Simulation summary

Q: What does DFT-r2SCAN give for MnO2 (C2/m)?
A: The density is 3.28 g/cc, the formation energy with respect to competing phases is 64 meV per atom and the energy of cohesion is 4.91 eV per atom.
Experiment gives MnO2 (phase not stated) a cohesive energy of 1299.1 kJ/mol (enthalpy of atomisation at 298 K). Experiment gives MnO2 (pyrolusite, P42/mnm) a density of 5.06 g/cm³ (single crystal).

Q: What does r²SCAN+U give for CrBeCdF4 (P4/n)?
A: The E_form is -2.53 eV per atom.

Task: estimate the a learned potential, on a structure that the potential relaxed and DFT didn't result for Y3CNCl2 (P2/m).
Answer: equilibrium volume V_0 from ML force field relaxation only (no DFT relaxation) 19.38 A^3/atom, MLIP formation energy (MLIP-relaxed structure, no DFT relaxation) -1.830 eV per atom and MLIP energy above competing phases (MLIP-relaxed structure, no DFT relaxation) 39 meV per atom

Q: What does DFT-r2SCAN give for Be2Pt6GdCs (P6/mmm)?
A: The bulk modulus K is 54 GPa.

Q: What does DFT-r2SCAN give for Fe2Sr3O7 (I4/mmm)?
A: The E_form is -2.43 eV per atom.

Task: estimate the DFT-r2SCAN result for Ba2LaSb4 (R-3m).
Answer: E_form -1.06 eV per atom

Q: What does DFT-r2SCAN give for NiBe3 (I4/mmm)?
A: The net magnetic moment μ is 0.00 μB/atom.

Q: What does DFT-PBEsol give for FeCeSi (P4/nmm)?
A: The log₁₀(T_K/K) is 3.5, the Kondo-model probability of an empty cerium 4f shell is 35 % and the average mixing strength of the 4f states from the Fermi energy down to 3 eV below it is 137 meV.

Q: What does r²SCAN+rVV10 give for Zr5S9F2 (Cm)?
A: The net magnetic moment μ is 0.00 μB/atom.

Task: estimate the r²SCAN+rVV10 result for CsLiPt (P63/mmc).
Answer: net magnetic moment μ 0.00 μB/atom

Task: estimate the r²SCAN+rVV10 result for SrOHF (P-42_1m).
Answer: E_form -2.86 eV per atom

Task: estimate the DFT-PBE result for Be2PN3 (Cmc21).
Answer: bulk modulus K 217 GPa

Task: estimate the DFT-r2SCAN result for CdCu3Cs2Se4 (P4_2/mcm).
Answer: E_form -0.72 eV per atom

Q: What does DFT-PBE give for InY2Ge2 (P4/mbm)?
A: The V/N is 23.2 A^3/atom.

Q: What does DFT-r2SCAN give for NbSc2LiC2 (R-3m)?
A: The V/N is 16.1 A^3/atom.

Task: estimate the DFT-r2SCAN result for InCs2SbCl6 (R-3).
Answer: E_form -1.56 eV per atom

Task: estimate the r²SCAN+U result for RuCoO3 (R-3).
Answer: density 6.63 g/cc, formation energy with respect to competing phases 50 meV per atom and total density of states (TDOS) at E_F 0.29 per eV per atom

Task: estimate the r²SCAN+rVV10 result for CsTl3Cl4 (P4/mmm).
Answer: net magnetic moment μ 0.00 μB/atom

Q: What does r²SCAN+rVV10 give for PbKIO6 (P312)?
A: The V/N is 16.4 A^3/atom.

Q: What does DFT-r2SCAN give for Mo2Mn3O8 (P1)?
A: The V/N is 11.3 A^3/atom.

Task: estimate the DFT-r2SCAN result for K2VO8P2 (P4bm) (remark: the magnetic order is undecided).
Answer: site magnetic moment (max.) 0.70 Bohr magnetons, magnetization 0.00 T and energy of the lowest non-ferromagnetic order relative to the ferromagnetic state -1 meV per magnetic atom

Task: estimate the r²SCAN+rVV10 result for AuTlI2 (I4/mcm).
Answer: shear modulus G 7 GPa and Young's modulus (Y) 18 GPa

Task: estimate the DFT-PBE result for Te (R-3m).
Answer: net magnetic moment μ 0.00 μB/atom

Q: What does r²SCAN+U give for TiFeO3 (P1)?
A: The E_form is -2.55 eV per atom.
In the lab, TiFeO3 (R-3) shows a formation enthalpy of -1237 kJ/mol, or -2.565 eV/atom (298 K, Kubaschewski's thermochemical tables).